{"compound": "LiPu4Ir3", "space_group": "I4/mcm", "method": "DFT (r2SCAN)", "bulk modulus [GPa]": 97}
{"compound": "GeTeS", "space_group": "P21/c", "method": "r2SCAN+D4", "G [GPa]": 11, "Young modulus [GPa]": 26}
{"compound": "Ga3 Os1 U1", "space_group": "Pnma", "method": "DFT (r2SCAN)", "net magnetic moment μ [μ_B/atom]": 0.0}
{"compound": "Hg3 Te4 Zn1", "space_group": "I-42m", "method": "r2SCAN+rVV10", "bulk modulus [GPa]": 45}
{"compound": "Ca3 Sn1 Te4", "space_group": "P4/mmm", "method": "PBEsol, with HSE06's band energies", "relative contribution of acoustic phonons to the resistivity for conduction electrons, to the nearest 5 per cent [%]": 0.00, "τ_m (electrons) [fs]": 12, "electron mobility μ_e along the most favorable axis, from full electron–phonon matrix elements [cm²/Vs]": 230, "absolute value of the Seebeck coefficient S at n = 10¹⁸ cm⁻³ (n-type, same model) [uV/K]": 360, "n-type density-of-states effective mass from HSE06 bands [m0]": 0.41, "acoustic-phonon contribution to the hole resistivity, to the nearest 5% [%]": 5}
{"compound": "Bi1 O1 Sr3", "space_group": "Pm-3m", "method": "r2SCAN+rVV10", "formation energy [eV per atom]": -1.7}
{"compound": "Magnéli phase V8O15", "method": "r2SCAN+U", "formation energy [eV per atom]": -2.5, "experimental value": "formation enthalpy -5526.2 kJ/mol, or -2.4902 eV/atom (298 K)"}
{"compound": "Ag8 Na3 Rb1", "space_group": "P3m1", "system": "spin-orbit: if heavy", "method": "linear response in r2SCAN", "electron-phonon coupling strength from r²SCAN with any correction for spin-orbit interaction": 0.22}
{"compound": "Au1 Cu1 O3 Si1", "space_group": "Cm", "system": "no spin", "method": "DFT (r2SCAN)", "ρ [g/cc]": 6.82, "energy of cohesion [eV per atom]": 4.85}
{"compound": "Ag2 S3 Si1", "space_group": "P2_1/c", "method": "r2SCAN+rVV10 with independent particles and HSE06's gap", "spread of the absorption onset energy E_onset between polarisations [eV]": 0.18, "ε_∞ (IPA)": 5.87, "maximum theoretical power conversion efficiency (PCE) of a solar absorber layer 500 nm thick [%]": 4.8, "absorption coefficient at 589 nm [per μm]": 0.00}
{"compound": "Hf2 Sn1", "space_group": "P6_3/mmc", "system": "(0001) face", "method": "r2SCAN+rVV10", "surface formation energy [J m⁻²]": 1.9}
{"compound": "monoclinic ZnAs2", "method": "hybrid DFT (HSE06)", "a-axis lattice thermal conductivity at 300 K (BTE, HSE06) [W m-1 K-1]": 9.42, "bb component of the lattice thermal conductivity tensor at 300 K (BTE with HSE06 force constants) [W m-1 K-1]": 9.47, "κ_L along c at 300 K (HSE06, phonon BTE) [W m-1 K-1]": 11.99, "Λ_50 at 300 K (phonon BTE, HSE06) [nm]": 226.0, "mean phonon thermal conductivity κ_ph at 300 K for isotopically pure material (Boltzmann transport, HSE06) [W m-1 K-1]": 10.36, "relative contribution of four-phonon processes to the scattering of heat-carrying modes at 300 K, from the Boltzmann transport equation with HSE06 [%]": 6.5}
{"compound": "La3BiTe2", "space_group": "Cmmm", "method": "r2SCAN+rVV10", "G [GPa]": 30, "Young modulus [GPa]": 76}
{"compound": "Ag3 Ga2 In1 Se6", "space_group": "I-4", "method": "hybrid DFT (HSE06)", "calculated E_gap [eV]": 1.3}
{"compound": "antifluorite K2O", "space_group": "Fm-3m", "method": "Boltzmann equation in r2SCAN", "κ_ph anisotropy ratio (max/min, 300 K, r2SCAN-BTE)": 1.00, "lowest directional κ_L at 300 K (r2SCAN, phonon BTE) [W m-1 K-1]": 3.88, "mean fractional phonon linewidth ⟨Γ/ω⟩ at T = 300 K from r²SCAN [%]": 7.4, "directionally averaged lattice thermal conductivity κ_L at 300 K from the r2SCAN phonon BTE [W m-1 K-1]": 3.88}
{"compound": "LuBiTe3", "space_group": "R3m", "system": "(01-18) surface", "method": "r2SCAN+rVV10", "surface formation energy [J m⁻²]": 0.5}
{"compound": "orthorhombic CrVO4", "space_group": "Cmcm", "method": "DFT (r2SCAN)", "volume per atom [Å³ per atom]": 11, "experimental value": "volume 11.38 Å³/atom (diffraction)"}
{"compound": "Y2NiP2", "space_group": "P63/mmc", "method": "r2SCAN with the coupling to phonons", "Sommerfeld coefficient γ (r2SCAN, SOC-corrected where applicable) [mJ/(mol K²)]": 4.85}
{"compound": "β-Nb2N", "space_group": "P-31m", "method": "r2SCAN+rVV10", "volume per atom [Å³ per atom]": 13}
{"compound": "Ba4 Hf3 O10", "space_group": "I4/mmm", "method": "DFT (r2SCAN)", "static k value": 32}
{"compound": "LiNbO3-type MgSnO3", "method": "hybrid DFT (HSE06)", "calculated min. direct gap [eV]": 4.32}
{"compound": "CaY2Te4", "space_group": "P2/m", "method": "DFT (r2SCAN)", "ρ [g/cc]": 4.95, "energy above the convex hull of competing phases [meV per atom]": 11, "energy of cohesion [eV per atom]": 4.52}
{"compound": "Sc2Ni2Sn", "space_group": "P4/mbm", "method": "DFT (r2SCAN)", "r.m.s. velocity on the Fermi surface [10⁵ m/s]": 4.18}
{"compound": "eta-Ti3Zn3O", "method": "DFT (r2SCAN)", "bulk modulus [GPa]": 148}